Computed values

pyrite-type magnesium ditelluride, +1.5% biaxial strain in the (111) plane, other dimensions held by HSE06@PBE → calculated smallest valence-to-conduction band gap at the same k-point 1.853 eV
CoPt$_{2}$Si$_{4}$Ti (Pm) by PET-OMat-S (machine-learned potential) → volume 14.6 Å³ per atom
rock salt sodium hydride, +2% biaxial strain in the (001) plane, other dimensions held by PBE+D3(BJ) (remark: doubtful; without LO-TO splitting) → highest-frequency Γ mode without LO–TO splitting 625 cm-1 [experiment: unstrained NaH (Fm-3m): highest zone-centre phonon = 500.3 cm⁻¹ (powder, zone-centre TO phonon)]
MnMoP$_{2}$ (P$\bar{3}$m1), on the lattice of CrMnP2 by LDA → density of states within about 0.2 eV of the Fermi energy 0.449 states/eV per atom, Fermi velocity averaged over the Fermi surface 3.943 10⁵ m/s, spin polarization near the Fermi level -0.88 %, maximum local spin moment 1.234 μ_B
antiperovskite Fe$_{3}$GaN by PBE (remark: without LO-TO splitting) → highest-frequency Γ mode without LO–TO splitting 565 cm-1
In2GaP3 (P3m1) by PBE+D3(BJ) → volume 23.8 Å³ per atom
AsGa$_{5}$N$_{2}$P$_{2}$ (R3m), -2% uniaxial strain along [0001] by PBE → density of states within about 0.2 eV of the Fermi energy 0.065 states/eV per atom, strain-induced change in total energy 4.016 meV atom⁻¹, σ (uniaxial, tension positive) -3.569 GPa
ZnO (F-43m) by PBE → mass density 5.450 g cm⁻³, nearest-neighbor distance averaged over all atoms 2.004 angstrom, unit-cell parameter a 4.629 angstrom, ⟨d$_{NN}$⟩ (O site, 4-fold coordination) 2.004 angstrom [experiment: a = 4.47 Å (zinc-blende); ZnO (wurtzite, P63mc): density = 5.675 g/cm³ (298 K, X-ray)]
Hf$_{2}$KO$_{6}$Sc (Amm2) by r2SCAN (remark: doubtful) → conduction-band effective mass 2.27 mₑ
ordered Hf$_{0.6}$Zr$_{0.4}$S$_{2}$ (C2/m), +1% uniaxial strain along [010] by PBE (remark: doubtful) → conduction-band effective mass 0.59 mₑ
CdHgSSe (Pmm2) by r2SCAN → volume 27.5 Å³ per atom
HgPbSe$_{2}$ (P4/mmm), on the lattice of HgPbS2 by PET-MAD-S 1.6 (machine-learned potential) (remark: without LO-TO splitting) → highest-frequency Γ mode without LO–TO splitting 148 cm-1
CoMn (P$\bar{6}$m2) by MEAM (force field) → volume 11.5 Å³ per atom
MnPbTe$_{2}$ (C2/m) by MACE-MPA-0 (machine-learned potential) → isotropic shear modulus μ (Hill approximation) 18.91 GPa, Young's modulus (Voigt–Reuss–Hill average) 49.72 GPa, highest Γ-point phonon frequency of the simulation cell 128.6 cm-1, Poisson's ratio (Voigt–Reuss–Hill average) 0.315, polycrystalline longitudinal sound velocity 3.113 km s⁻¹, isotropic aggregate V$_{S}$ 1.619 km s⁻¹
ThZn$_{2}$ (P6/mmm), +2.4% shear strain between [1-100] and [11-20] by LAK (remark: doubtful) → Fermi velocity averaged over the Fermi surface 3.521 10⁵ m/s
hcp magnesium (P6$_{3}$/mmc), -3.6% biaxial strain in the (11-20) plane by rVV10 → density of states within about 0.2 eV of the Fermi energy 0.397 states/eV per atom, average in-plane normal stress (+ tensile, − compressive) -2.216 GPa
ordered Zr$_{0.5}$Ti$_{0.5}$O$_{2}$ (Cmmm), +1.6% biaxial strain in the (100) plane, other dimensions held by PBEsol → lowest optical phonon frequency at Γ (imaginary shown as negative) -245.8 cm-1
molybdenum disulphide (MoS$_{2}$), free-standing 2D crystal, -1.2% biaxial strain in its plane by GLLB-SC → hole effective mass m$_{h}$* harmonically averaged over directions 0.555 mₑ
Hg4Zn4S7Se (P3m1) by PET-OMat-S (machine-learned potential) (remark: without LO-TO splitting) → highest-frequency Γ mode without LO–TO splitting 314 cm-1
AlB2-type yttrium diboride by r2SCAN → Debye temperature derived from elastic moduli 795.3 K
Zn2GeSiN4 (P21), -0.5% biaxial strain in the (001) plane by LDA → largest N–ligand distance in the first coordination shell 2.026 angstrom, out-of-plane strain ε$_{⊥}$ for the (001) orientation 0.367 %
CdMg$_{2}$ (Fm$\bar{3}$m), on the lattice of Mg2Sn by PBEsol → density of states within about 0.2 eV of the Fermi energy 0.499 states/eV per atom, Fermi velocity averaged over the Fermi surface 9.323 10⁵ m/s, direction-averaged Drude plasma frequency 7.050 eV, product of resistivity and electron mean free path, averaged over directions 10.24 10⁻¹⁶ Ω m²
CrFe$_{2}$ (Fmmm) by r2SCAN → net magnetization 0.00 μ_B/atom
ordered Mg$_{0.75}$Zn$_{0.25}$O (P4/mmm) by PBEsol → ΔH$_{f}$ -2.43 eV per atom